First-principles data

Formula & Space group & Functional & Volume [Å³ per atom] & experiment \\
\hline
Li2Mg2PdCuSn2 & P-4m2 & r²SCAN & 17 & - \\
Cs$_{2}$KFeCl$_{6}$ & Fm-3m & r2SCAN+U+rVV10 & 30 & - \\
YZn$_{3}$Al & I4mm & r²SCAN & 18 & - \\
LiTi$_{2}$(AsO$_{4}$)$_{3}$ & R-3c & r²SCAN & 13 & - \\
K2AgGeBr6 & P21/c & r2SCAN+rVV10 & 29 & - \\
TiTa$_{5}$Nb$_{4}$ & P4/mmm & r²SCAN & 18 & - \\
BaLaCuTeS2 & Cmcm & r2SCAN+rVV10 & 29 & - \\
ZrPd$_{4}$Sb & Cmmm & r²SCAN & 17 & - \\
CsSn3Cl8 & Cm & r2SCAN+rVV10 & 33 & - \\
IrAgTl₂Cl₆ & Fm-3m & r2SCAN+rVV10 & 24 & - \\
Ag2MnP2S6 & C2/c & r2SCAN+rVV10 & 21 & - \\
Na$_{2}$NiSi$_{4}$O$_{10}$ & P-1 & r2SCAN+U & 13 & - \\
Sc$_{4}$C$_{2}$Bi & R-3m & r²SCAN & 19 & - \\
V2Rh5Pt & Amm2 & r²SCAN & 14 & - \\
KOsCl$_{6}$ & C2/c & r2SCAN+rVV10 & 27 & - \\
La3ZnAl2 & P4/mmm & r²SCAN & 27 & - \\
PrNd4N5 & I4 & r²SCAN & 17 & - \\
CsAgPuCl$_{5}$ & C2/c & r2SCAN+rVV10 & 32 & - \\
RbNa$_{2}$Au$_{3}$As$_{2}$ & R-3m & r2SCAN+rVV10 & 24 & - \\
LiPb2BiSe4 & P2/m & r2SCAN+rVV10 & 26 & - \\
CoSb$_{3}$(PO$_{4}$)$_{6}$ & P1 & r2SCAN+U & 13 & - \\
USc₂Li₃Se₆ & C2/m & r²SCAN & 22 & - \\
HgInSBr & P3m1 & r2SCAN+rVV10 & 28 & - \\
SrAg$_{2}$ & P6/mmm & r²SCAN & 27 & SrAg2 (Imma): volume 25.57 Å³/atom (diffraction) \\